First-principles data

- radium palladium zirconium oxide (Ra₂PdZrO₆) in No. 166: r2SCAN meta-GGA (remark: without LO-TO splitting) highest zone-center phonon frequency 728 cm⁻¹
- KBSe2 in C2/c: r²SCAN+rVV10 (remark: without LO-TO splitting) highest zone-center phonon frequency 699 cm⁻¹
- CsLa(SO₄)₂ in No. 14: r2SCAN meta-GGA (remark: without LO-TO splitting) highest zone-center phonon frequency 1201 cm⁻¹
- sodium lanthanum oxide (NaLaO₂) in No. 166: r²SCAN+rVV10 (remark: without LO-TO splitting) highest zone-center phonon frequency 427 cm⁻¹
- AgGa2O4H in R-3m: r²SCAN+rVV10 (remark: without LO-TO splitting) highest zone-center phonon frequency 1326 cm⁻¹
- CuGe₂P₃ in No. 9: r²SCAN+rVV10 (remark: without LO-TO splitting) highest zone-center phonon frequency 403 cm⁻¹
- ZrCl4 in C2/m: r²SCAN+rVV10 (remark: without LO-TO splitting) highest zone-center phonon frequency 385 cm⁻¹
- cesium tungsten molybdenum oxide (Cs₆W₂MoO₁₂) in No. 70: r2SCAN meta-GGA (remark: without LO-TO splitting) highest zone-center phonon frequency 933 cm⁻¹
- WSb₂O₆ in No. 14: r²SCAN+rVV10 (remark: without LO-TO splitting) highest zone-center phonon frequency 969 cm⁻¹ [expt.: WSb2O6 (P-1): highest zone-centre phonon 884 cm⁻¹ (nanostructure, 295 K, Raman)]
- lead lutetium sulfide (PbLu₂S₄) in No. 62: r2SCAN meta-GGA (remark: without LO-TO splitting) highest zone-center phonon frequency 342 cm⁻¹
- PbCN₂ in No. 62: r2SCAN meta-GGA (remark: without LO-TO splitting) highest zone-center phonon frequency 2013 cm⁻¹
- bismuth tantalum oxide (BiTaO₄) in No. 15: HSE06 hybrid DFT (remark: without LO-TO splitting) highest zone-center phonon frequency 914 cm⁻¹
- cesium sodium lutetium fluoride (Cs₃Na₃Lu₂F₁₂) in No. 230: r2SCAN meta-GGA (remark: without LO-TO splitting) highest zone-center phonon frequency 474 cm⁻¹
- K3Cl2F5 in P-3m1: HSE06 hybrid DFT (remark: without LO-TO splitting) highest zone-center phonon frequency 602 cm⁻¹
- Cu₂Al₂Se₃S in No. 5: r2SCAN meta-GGA (remark: without LO-TO splitting) highest zone-center phonon frequency 411 cm⁻¹
- trigonal SbI₃: r²SCAN+rVV10 (remark: without LO-TO splitting) highest zone-center phonon frequency 166 cm⁻¹ [expt.: highest zone-centre phonon 177 cm⁻¹ (powder, Au mode, dispersed in Nujol, infrared absorption)]
- Na₂Si₂O₅ in No. 37: r²SCAN+rVV10 (remark: without LO-TO splitting) highest zone-center phonon frequency 1174 cm⁻¹
- Er₃CuSiS₇ in No. 173: r2SCAN meta-GGA (remark: without LO-TO splitting) highest zone-center phonon frequency 559 cm⁻¹
- La₅As₂O₁₀(N₃) in No. 12: r²SCAN+rVV10 (remark: without LO-TO splitting) highest zone-center phonon frequency 2166 cm⁻¹
- Cu₂ZrSI₄ in No. 87: r²SCAN+rVV10 (remark: without LO-TO splitting) highest zone-center phonon frequency 222 cm⁻¹
- CsSc(CO₃)₂ in No. 166: HSE06 hybrid DFT (remark: without LO-TO splitting) highest zone-center phonon frequency 1457 cm⁻¹
- cesium aluminum oxide (CsAlO₂) in No. 227: r2SCAN meta-GGA (remark: without LO-TO splitting) highest zone-center phonon frequency 899 cm⁻¹
- LaOI in P4/nmm: r2SCAN meta-GGA (remark: without LO-TO splitting) highest zone-center phonon frequency 464 cm⁻¹
- barium calcium titanium oxide (BaCaTi₂O₆) in No. 146: r2SCAN meta-GGA (remark: without LO-TO splitting) highest zone-center phonon frequency 813 cm⁻¹